First-principles data

At the Boltzmann equation in r2SCAN+U, with Mg's mass set to 40.1 level, magnesium zinc nickel oxide (MgZn<sub>7</sub>Ni<sub>8</sub>O<sub>16</sub>) (space group R-3m, No. 166) (temperature: 300, mass of: Mg, mass: 40.1) shows a r2SCAN+U BTE mode-averaged phonon linewidth normalized by frequency at room temperature with mass substitution on one element of 3.24 %, a proportion of heat-carrying phonon scattering caused by 4-phonon interactions at room temperature (Peierls-Boltzmann equation, r2SCAN with a Hubbard U correction, one element assigned a different mass) of 10.9 % and a κ-weighted median phonon MFP at room temperature with mass substitution on one element (Boltzmann transport, r2SCAN with Hubbard U) of 53.9 nm. At the DFT (r2SCAN) level, intermetallic Hf<sub>2</sub>IrAl<sub>8</sub> (space group P4/mmm, No. 123) shows a ΔH<sub>f</sub> of -0.5 eV atom⁻¹. When Sr2TiO4 (I4/mmm) is measured, the density is 4.7 g/cm³. At the r2SCAN+rVV10 level, K2NiF4-type Sr<sub>2</sub>TiO<sub>4</sub> shows a ρ of 5.06 g/cm3, a ΔE vs. competing phases of -10 meV/atom and an atomization energy per atom of 6.29 eV atom⁻¹. At the r2SCAN+DMFT at 600 K with J = 0.95 eV and a fixed double counting level, Mn3CoSi4 (space group R3) (j: 0.95, double counting: fixed, kelvin: 600) shows a proportion of states on the magnetic ions at the poorer edge of the DMFT band gap, defined as 0 if the gap is absent or set by a broad band of 0.00 %. According to G0W0@r2SCAN (with r2SCAN's spin-orbit coupling added), zinc hafnium nitride (ZnHfN<sub>2</sub>) (space group Pna2<sub>1</sub>, No. 33) has a theoretical minimum direct band gap (G0W0+SOC) of 4.28 eV and a theoretical minimum direct gap minus fundamental gap from G0W0 with spin-orbit coupling of 0.57 eV. Experimentally, Ba2Si3O8 (P21) has a volume of 15.67 Å³/atom (diffraction). At the DFT (r2SCAN) level, Ba2Si3O8 (space group P21) shows an average volume per atom of 16 Å³/atom. Measurements on ThP (Fm-3m) find a volume of 24.69 Å³/atom (diffraction). At the DFT (PBEsol) level, ThP (space group Fm-3m) shows an average volume per atom of 24 Å³/atom. At the DFT (r2SCAN) level, sulfur at an interstitial site in intermetallic Pd<sub>4</sub>Au<sub>3</sub> (space group Immm, No. 71) shows a binding energy of a single interstitial S atom of -0.74 eV, an effective volume of one added sulfur atom of 21.3 Å³ and a change in total magnetic moment of the cell on adding one S atom of 0.00 μB. At the r2SCAN+U level, NiLiSbO4 (space group #74) shows a theoretical minimum vertical gap between the valence and conduction bands of 2.15 eV and a theoretical SOC-corrected band gap of 2.15 eV. According to DFT (r2SCAN), Hf2Zr2Al3 (space group P6/mmm) has a ρ of 7.61 g/cm3, a ΔE vs. competing phases of -11 meV/atom, an atomization energy per atom of 5.47 eV atom⁻¹ and a total density of states (TDOS) at E<sub>F</sub> of 0.37 per eV per atom. At the r2SCAN+rVV10 level, hexagonal GeSb<sub>4</sub>Te<sub>7</sub> shows a shear elastic modulus of 22.7 GPa and an elastic modulus of 55.6 GPa. According to hybrid DFT (HSE06), Zr<sub>8</sub>Ge<sub>7</sub>SiO<sub>32</sub> (space group I-4, No. 82) has an average volume per atom of 10 Å³/atom. According to DFT (r2SCAN), V6CoPd (space group Pm-3) has an average volume per atom of 13 Å³/atom. According to DFT (r2SCAN), lutetium molybdenum oxide (Lu<sub>2</sub>Mo<sub>3</sub>O<sub>12</sub>) (space group Pbcn, No. 60) has a B<sub>0</sub> of 31 GPa. At the r2SCAN+rVV10 level, the (211) facet of chalcopyrite Ga<sub>2</sub>AsP shows a surface energy of 1.1 J m-2. Experiment gives Cu2ZnGeS4 (phase not stated) an electronic permittivity of 6.3 (Sellmeier extrapolation to infinite wavelength, spectroscopic ellipsometry). At the DFT (r2SCAN) level, stannite-type copper zinc germanium sulfide shows a high-frequency dielectric constant ε<sub>∞</sub> (r2SCAN) of 8.14. At the DFT (r2SCAN) level, CaPt4Ga2 (space group P42/mnm) shows a shear elastic modulus of 52 GPa and an elastic modulus of 142 GPa. When Tl2HgSnSe4 (I-42m) is measured, the density is 7.7871 g/cm³ (tetragonal, X-ray density). According to DFT (r2SCAN), thallium mercury tin selenide (Tl<sub>2</sub>HgSnSe<sub>4</sub>) (space group I-42m, No. 121) has a ρ of 7.48 g/cm3, a ΔE vs. competing phases of -8 meV/atom and an atomization energy per atom of 2.69 eV atom⁻¹. At the DFT (r2SCAN) level, the (010) facet of barium cobalt oxide (BaCoO<sub>2</sub>) (space group Cmcm, No. 63) (slab: large) shows a r²SCAN ΔE<sub>ads</sub>(O) of 0.56 eV. At the DD-RSH-CAM with spin-orbit coupling level, ilmenite-type ZnGeO3 (space group R-3) shows a theoretical band gap E<sub>g</sub> of 5.5 eV. At the HSEsol level, Mg15Cd9Te8Se16 (space group P1) (no spin) shows an average volume per atom of 29 Å³/atom. At the DFT (r2SCAN) level, zirconium niobium indium carbide (ZrNb<sub>3</sub>In<sub>2</sub>C<sub>2</sub>) (space group P3m1, No. 156) shows a magnetic moment of 0.0 Bohr magnetons per atom. At the DFT (r2SCAN) level, intermetallic Ta<sub>2</sub>Mn<sub>3</sub>Ir (space group P6<sub>3</sub>/mmc, No. 194) shows a ρ of 13.79 g/cm3, a ΔE vs. competing phases of 31 meV/atom, an atomization energy per atom of 5.75 eV atom⁻¹ and a total density of states (TDOS) at E<sub>F</sub> of 0.86 per eV per atom. According to DFT (r2SCAN), SmMnSbO (space group P4/nmm) (remark: 4f moments left out) has a magnetic moment of 0.0 Bohr magnetons per atom. At the DFT (r2SCAN) level, copper at an interstitial site in dysprosium iron nitride (Dy<sub>2</sub>FeN<sub>3</sub>) (space group Immm, No. 71) (remark: 4f moments left out) shows an effective volume of one added copper atom of 12.7 Å³ and a change in total magnetic moment of the cell on adding one Cu atom of 0.00 μB. According to the study of adsorption in BEEF-vdW (on RPBE's structures), the (001) facet of intermetallic Mn<sub>2</sub>Pd<sub>6</sub>Cu (space group P4<sub>2</sub>/mnm, No. 136) has a BEEF-vdW ensemble spread in ΔE<sub>ads</sub>(OH) of 0.22 eV, a BEEF-vdW ensemble spread in ΔE<sub>ads</sub>(OOH) of 0.41 eV and a σ<sub>BEEF</sub>-vdW(ΔE<sub>ads</sub>(OH) − ΔE<sub>ads</sub>(OOH)) of 0.21 eV. At the DFT (r2SCAN) level, intermetallic Y<sub>4</sub>IrGa<sub>3</sub> (space group Pmm2, No. 25) shows a ΔH<sub>f</sub> of -0.8 eV atom⁻¹. According to the study of a defect in HSE06 (with r2SCAN's lattice and size correction), ruthenium incorporated on the gallium sublattice in indium gallium nitride (InGaN<sub>2</sub>) (space group I-42d, No. 122) has a deepest defect energy level above the VBM or below the CBM, whichever is closer (DFT-HSE06) of 0.66 eV. According to r2SCAN+rVV10, the (10-10) facet of Hf<sub>2</sub>CS MAX phase has a surface energy of 2.3 J m-2. At the DFT (r2SCAN) level, the (201) surface of BaSr4Ti5O15 (space group P4/mmm) shows a surface energy of 1.3 J m-2. According to r2SCAN+rVV10, Ca<sub>4</sub>Te<sub>3</sub>S (space group P-43m, No. 215) has an average volume per atom of 40 Å³/atom. At the hybrid DFT (HSE06) level, Ga<sub>5</sub>As<sub>3</sub>Te<sub>3</sub> (space group Cm, No. 8) shows a theoretical minimum vertical gap between the valence and conduction bands of 0.86 eV and a theoretical SOC-corrected band gap of 0.72 eV.